{"formula": "(100) In3GaAl2N6 surface", "sg": "C2", "case": "14.9 Å film", "xc": "HSEsol", "ionization energy [eV]": 5.92}
{"formula": "ZrI2", "case": "atomically thin sheet", "xc": "DFT (r2SCAN)", "ionization energy [eV]": 4.32}
{"formula": "(100) ScCuSSe surface", "sg": "C2/m", "case": "6.2 Å film", "xc": "HISS", "ionization energy [eV]": 5.53}
{"formula": "ZrTeS4", "sg": "C2/m", "case": "atomically thin sheet, 2 layers", "xc": "DFT (LDA)", "ionization energy [eV]": 6.15}
{"formula": "O3-NiO2", "case": "atomically thin sheet, 2 layers", "xc": "HSE06+D3", "ionization energy [eV]": 9.73}
{"formula": "(010) SrS3 surface", "sg": "Aea2", "case": "16.1 Å film", "xc": "optB88-vdW", "ionization energy [eV]": 5.17}
{"formula": "In2S3", "sg": "Cm", "case": "atomically thin sheet, 3 layers", "xc": "rVV10", "remark": "doubtful", "ionization energy [eV]": 6.44}
{"formula": "(10-10) Al2GaB3N6 surface", "sg": "P31m", "case": "8.6 Å film", "xc": "DFT (r2SCAN)", "ionization energy [eV]": 5.32}
{"formula": "(110) BaCuAs surface", "sg": "I4_1md", "case": "4.7 Å film", "xc": "HISS", "ionization energy [eV]": 3.27}
{"formula": "RbHgF2Br", "sg": "P21/m", "case": "(010) surface, 7.3 Å film", "xc": "hybrid DFT (HSE06)", "ionization energy [eV]": 7.26}
{"formula": "(110) BeCdO2 surface", "sg": "I-42d", "case": "9.8 Å film", "xc": "TASK", "ionization energy [eV]": 5.75}
{"formula": "CsVCl6", "sg": "F-43m", "case": "(110) surface, 17.7 Å film", "xc": "hybrid DFT (HSE06)", "ionization energy [eV]": 7.99}
{"formula": "RbGaP", "sg": "C2/m", "case": "(010) surface, 5.9 Å film", "xc": "DFT (PBEsol)", "ionization energy [eV]": 2.69}
{"formula": "Al3PAs2", "sg": "I-4m2", "case": "(100) surface, 7.9 Å film", "xc": "DFT (r2SCAN)", "ionization energy [eV]": 5.74}
{"formula": "orthorhombic SnSe", "sg": "Pnma", "case": "atomically thin sheet, 3 layers", "xc": "r2SCAN+rVV10", "ionization energy [eV]": 4.65, "expt.": "SnSe (orthorhombic (GeS-type, Pnma)): ionisation energy = 4.92 eV ((100) face, XPS secondary cut-off)"}
{"formula": "(11-20) CsTiO6I surface", "sg": "P312", "case": "7.8 Å film", "xc": "DFT (r2SCAN)", "ionization energy [eV]": 7.73}
{"formula": "(11-20) Cd2ZnS2Te surface", "sg": "P3m1", "case": "6.2 Å film", "xc": "r2SCAN+D3(BJ)", "ionization energy [eV]": 5.75}
{"formula": "(001) CsAlSe2 surface", "sg": "C2/c", "case": "22.2 Å film", "xc": "hybrid DFT (HSE06)", "ionization energy [eV]": 5.74}
{"formula": "(100) LaOBr surface", "sg": "P4/nmm", "case": "12.3 Å film", "xc": "MS-PBEl", "ionization energy [eV]": 5.65}
{"formula": "(001) SrSnF6 surface", "sg": "Fm-3m", "case": "8.7 Å film", "xc": "hybrid DFT (HSE06)", "ionization energy [eV]": 10.88}
{"formula": "AgGaS2", "sg": "Pmn21", "case": "(010) surface, 15.8 Å film", "xc": "hybrid DFT (HSE06)", "ionization energy [eV]": 5.65}
{"formula": "Mg2CdHgTe4", "sg": "P3m1", "case": "(11-20) surface, 4.6 Å film", "xc": "hybrid DFT (HSE06)", "ionization energy [eV]": 6.06}
{"formula": "(010) Cu2HgSiSeTe3 surface", "sg": "Cm", "case": "4.3 Å film", "xc": "DFT (PBEsol)", "remark": "doubtful: the cells may differ in a second way, such as a distortion that only some of them made, so their differences needn't come from the stated change", "ionization energy [eV]": 5.19}
{"formula": "InGaAl2N4", "sg": "C2/m", "case": "(010) surface, 7.5 Å film", "xc": "HISS", "ionization energy [eV]": 5.12}
{"formula": "(001) RuInO4 surface", "sg": "P2/c", "case": "10.4 Å film", "xc": "hybrid DFT (HSE06)", "remark": "not the ground state", "ionization energy [eV]": 6.73}
{"formula": "(010) Rh2O3(II)-type Ga2O3 surface", "case": "5.0 Å film", "xc": "DFT (PBEsol)", "ionization energy [eV]": 6.57}
{"formula": "(100) GaAlNAs surface", "sg": "Pmn2_1", "case": "5.2 Å film", "xc": "HISS", "ionization energy [eV]": 5.77}
{"formula": "ordered W0.25Mo0.75SeTe", "sg": "Cm", "case": "atomically thin sheet, 3 layers", "xc": "HSE06+D3", "remark": "doubtful", "ionization energy [eV]": 5.85}
{"formula": "(100) BeCdSn2As4 surface", "sg": "I-4", "case": "5.8 Å film", "xc": "DFT (r2SCAN)", "ionization energy [eV]": 4.89}
{"formula": "GeS", "case": "copper substituting for germanium (CuGe) in a sheet, 1 in 16", "xc": "HISS", "remark": "doubtful", "ionization energy [eV]": 7.14}
{"formula": "InSb5Se4Te5", "sg": "Cm", "case": "atomically thin sheet, 2 layers", "xc": "r2SCAN+D3(BJ)", "remark": "doubtful", "ionization energy [eV]": 4.85}
{"formula": "CaLaPTe", "sg": "R3m", "case": "(11-20) surface, 19.5 Å film", "xc": "DFT (PBEsol)", "ionization energy [eV]": 3.90}